We ran LDA+U on trigonal AlGaCu₂O₄ (space group P3̄m1) (+1.2% biaxial strain in the (10-10) plane) and found that its average volume per atom is 10.3 Å³ per atom. When Pb8Se7Te (space group C2/m) (+2% biaxial strain in the (100) plane) is calculated with MACE-MPA-0 (machine-learned potential), the average volume per atom is 31.4 Å³ per atom. When rhombohedral SnGeTe₂ (space group R3m) is calculated with MACE-MPA-0 (machine-learned potential), the average volume per atom is 30.9 Å³ per atom. When cubic palladium monosilicide (space group F4̄3m) (at 12 GPa) is calculated with MACE-MPA-0 (machine-learned potential), the average volume per atom is 18.2 Å³ per atom. As measured, PdSi (Pnma) at ambient pressure has a volume of 14.51 Å³/atom (diffraction). When NaLaRu2O6 (space group I-42m) (+1.6% biaxial strain in the (001) plane) is calculated with PBE, the average volume per atom is 12.2 Å³ per atom. When orthorhombic PdTiSi₄ (space group F222) (at 20 GPa) is calculated with rev-vdW-DF2, the average volume per atom is 12.9 Å³ per atom. When rhombohedral Ga₂In₃P₂As₃ (space group R3m) is calculated with r²SCAN, the average volume per atom is 25.1 Å³ per atom. When In3NAs2 (space group Imm2) is calculated with PBE, the average volume per atom is 24.6 Å³ per atom. When CuPt-ordered Ga₂AsSb (-0.5% uniaxial strain along [0001]) is calculated with PBE, the average volume per atom is 27.3 Å³ per atom. When cubic Ru₄LaCe (space group F4̄3m) (at 8 GPa) is calculated with MACE-MPA-0 (machine-learned potential), the average volume per atom is 17.6 Å³ per atom. When tetragonal Co₂PdFe (space group I4/mmm) is calculated with r²SCAN, the average volume per atom is 12.3 Å³ per atom. When rhombohedral RuTiCN (space group R3m) is calculated with r²SCAN, the average volume per atom is 10.1 Å³ per atom. We ran PBE on PrCo6Ga6 (space group Immm) and found that its average volume per atom is 14.1 Å³ per atom. When CaCu2O2 (space group I41/amd) is calculated with PET-OMat-S+D3(BJ) (machine-learned potential), the average volume per atom is 12.8 Å³ per atom. We ran EAM (force field) on monoclinic TaW₇ (space group C2/m) and found that its average volume per atom is 16.1 Å³ per atom. We ran MACE-MPA-0 (machine-learned potential) on cubic AlCr₄CuTe₈ (space group F4̄3m) (+2.4% uniaxial strain along [110]) and found that its average volume per atom is 26.7 Å³ per atom. We ran PBE on hexagonal MoSc₂N₂O₂ (space group P6̄m2) (at 2.5 GPa) and found that its average volume per atom is 12.1 Å³ per atom. We ran revPBE on NaCl-type lanthanum antimonide and found that its average volume per atom is 35.9 Å³ per atom. When LaSb (Fm-3m) is measured, the volume is 34.35 Å³/atom (diffraction). When cubic InAuCu₂ (space group F4̄3m) is calculated with PBEsol, the average volume per atom is 15.3 Å³ per atom. When rhombohedral ZnPbSe₂ (space group R3̄m) is calculated with PET-OMAD-S (machine-learned potential), the average volume per atom is 22.9 Å³ per atom. When cubic BiLi₅O (space group F4̄3m) is calculated with PBE+D3(BJ)+SOC, the average volume per atom is 16.6 Å³ per atom. When trigonal Zn₂Cd₂SeSTe₂ (space group P3m1) is calculated with optB88-vdW+U, the average volume per atom is 28.3 Å³ per atom. When orthorhombic TiSiC₂ (space group Pmm2) is calculated with rev-vdW-DF2, the average volume per atom is 11.3 Å³ per atom. We ran LDA on Ta2MoCo9 (space group R3m) (-1.6% biaxial strain in the (0001) plane) and found that its average volume per atom is 10.9 Å³ per atom.